1. BNZr4 (P2/m): DFT (r2SCAN) net magnetic moment μ 0.00 Bohr magnetons per atom
2. Cu2TiTe3 (C2/m): hybrid DFT (HSE06) computed minimum direct band gap 0.54 eV, computed Eg (with SOC) 0.31 eV
3. Li2S3Sn (C2/c): r2SCAN+rVV10 density 3.53 g/cm^3, ΔE vs. competing phases -23 meV per atom, atomization energy per atom 3.72 eV atom⁻¹; vs experimental value: density = 3.507 g/cm³ (monoclinic, X-ray density)
4. Al3GaO6 (P-1): hybrid DFT (HSE06) computed minimum direct band gap 5.94 eV, computed Eg (with SOC) 5.76 eV; vs experimental value: Al3GaO6 (alloy, R-3c): band gap = 7.88 eV (film, XPS energy-loss onset)
5. Mg2STe(110) slab (I-42d): r2SCAN+rVV10 E_surf 0.59 J/m²
6. monoclinic LaTaO4 (P21/c), Ge on Ta's site: the study of a defect (r2SCAN, against HSE06's band edges) ΔHf of the defect at EF = E_VBM + Eg/2 in its most favorable growth limit 0.69 eV
7. Sc7Hf16VN16 (Fmmm), no spin: DFT (r2SCAN) formation energy from the elements -1.55 eV atom⁻¹
8. zircon-type ZrSiO4, boron in an interstitial position: DFT (r2SCAN) ΔV on adding one B atom 10.9 Å3, total magnetic moment of the cell with one extra B atom relative to the pristine cell 1 μB
9. La2O2Sb(102) slab (I4/mmm): DFT (r2SCAN) E_surf 0.71 J/m²
10. zirconium monogermanide (ZrGe) (Pnma), (210) face, slab: large: DFT (r2SCAN) adsorption energy E_ads of H at the r2SCAN level -0.106 eV
11. Al4PtSi2Tb2(001) slab (I4/mmm): DFT (r2SCAN) E_surf 1.26 J/m²
12. MnCo2Al4 (R-3m), (0001) surface: DFT (r2SCAN) adsorption energy E_ads of Cl at the r2SCAN level -1.811 eV
13. Bi3InSe6(0001) slab (R3m): r2SCAN+rVV10 E_surf 0.15 J/m²
14. S2Zr9(001) slab (I41/amd): the study of adsorption in HSE06+D4 (starting from r2SCAN's structures) (remark: on one of two sides that nearly tie) ΔE_ads of H (HSE06-D4) -1.36 eV
15. α-alumina: G0W0 from r2SCAN, before the exciton computed Eg (G0W0, no excitonic correction) 9.64 eV
16. Ga12RuTb4(111) slab (Im-3m): PET-MAD, on structures that it relaxed and DFT didn't (remark: on (111), next to Ga and Tb) dissociative adsorption barrier of gas-phase N2 (MLIP, on MLIP-relaxed structures) 1.35 eV, ΔE‡(N2* dissociation, MLIP//MLIP) 2.71 eV, transition-state energy for N2 dissociation (MLIP energies and geometries) 1.346 eV, machine-learned force field (MLFF) energy of side-by-side N2 dissociation products at MLFF-optimized geometries -0.32 eV
17. AgIn31S32 (Cm): DFT (r2SCAN) density 5.00 g/cm^3, ΔE vs. competing phases 39 meV per atom, atomization energy per atom 3.35 eV atom⁻¹
18. Lu3Ga5O12 garnet: a search for hops corrected in HSE06 (with a learned potential, which alone relaxed some or all structures) HSE06 diffusion barrier for interstitial copper along the most favourable path 0.393 eV
19. Ge2Li4O12Si3 (R-3c): evGW0 computed band gap 7.92 eV
20. Heusler Ni2ZrIn (Fm-3m): DFT (r2SCAN) formation energy from the elements -0.45 eV atom⁻¹
21. MgO5Sn2 (Cmcm): DD-r2SCANH with spin-orbit coupling computed band gap 5.01 eV
22. BaSb2S4 (P21/c): hybrid DFT (HSE06) computed minimum direct band gap 2.31 eV, computed Eg (with SOC) 2.14 eV
23. In3N2Y7(010) slab (Cmmm): RPBE Ead of N using RPBE -0.98 eV
24. Rh3Sn5Tb2 (Cmc21): DFT (r2SCAN) (remark: 4f moments left out) net magnetic moment μ 0.00 Bohr magnetons per atom